DFT results

According to GGA-PBEsol, ScNiAl2 (#63) (+1.2% uniaxial strain along [100]) has an average volume per atom of 15.6 A^3/atom. According to PBEsol+D3(BJ), MgHg5Te6 (#156) (+1% uniaxial strain along [11-20]) has an average volume per atom of 32.6 A^3/atom. According to GGA-PBEsol, Cd5BeS3Te3 (#8) has an average volume per atom of 26.7 A^3/atom. At the PET-MAD-S 1.6 (machine-learned potential) level, CsAsCl6 (#166) shows an average volume per atom of 30.8 A^3/atom. At the r2SCAN meta-GGA level, TiC (#194) (at 6 GPa) shows an average volume per atom of 10.5 A^3/atom. In the lab, TiC (Fm-3m) at ambient pressure shows a volume of 10.13 Å³/atom (diffraction). According to HSE12, NbTaCo3Ir (#160) (remark: doubtful: it relaxed to a cell whose proportions differ from the given one's by over 8%) has an average volume per atom of 14.2 A^3/atom. At the r2SCAN meta-GGA level, CoAuCu4Sn6 (P-3m1) shows an average volume per atom of 18.9 A^3/atom. According to GGA-PBEsol, La3Cu (#62) (+1.5% biaxial strain in the (001) plane) has an average volume per atom of 29.7 A^3/atom.